Calculated properties

With GGA-PBE, we obtain for Ta3NbS10 (space group Pm) a density of states within about 0.4 eV of the Fermi level of 0.452 states/eV per atom.
Calculations on delta-TaN with LAK yield a density of states within about 0.4 eV of the Fermi level of 0.379 states/eV per atom.
Calculations on Hf2Zr5N7 (space group C2/m) (biaxial ε∥ = +2.4%, (010) plane) with GGA-PBEsol yield a density of states within about 0.4 eV of the Fermi level of 0.317 states/eV per atom, an energy relative to the unstrained cell of 20.20 meV/atom and a mean in-plane stress, positive in tension of 11.44 GPa.
With GGA-PBEsol, we obtain for YCo3 (space group R-3m) (-2.4% (0001) biaxial strain, out-of-plane dimension fixed) a density of states within about 0.4 eV of the Fermi level of 1.345 states/eV per atom, a spin polarisation near the Fermi level of -46.18 %, a largest spin moment on one atom of 1.291 μB and a mean in-plane stress, positive in tension of -8.620 GPa. In experiments on unstrained YCo3 (R-3m), the ordered moment is 0.8 μB (single crystal, for Co, polarised neutron diffraction).
With PBE+D3(BJ), we obtain for Zn2AsBr (space group P3m1) a density of states within about 0.4 eV of the Fermi level of 0.245 states/eV per atom.
Calculations on Ni8SiGe3 (space group P-6m2) (at 4 GPa) with r²SCAN yield a density of states within about 0.4 eV of the Fermi level of 0.500 states/eV per atom.
Calculations on HfMo5N6 (space group C2/m) with r²SCAN yield a density of states within about 0.4 eV of the Fermi level of 0.352 states/eV per atom.
Calculations on HfZrTi2Te8 (space group P2/m) with DFT-LDA (remark: doubtful) yield a density of states within about 0.4 eV of the Fermi level of 0.404 states/eV per atom.